Computed values

| Crystal | Space group | Case | Theory | Result | measured |
|---|---|---|---|---|---|
| CuYAs<sub>2</sub> | P4/nmm | - | PBEsol | volume 18.1 Å³/atom | volume = 18.67 Å³/atom (293 K, diffraction) |
| NaNCO | R3m | biaxial ε<sub>∥</sub> = +0.75%, (0001) plane | WC | computed smallest direct gap 4.705 eV | - |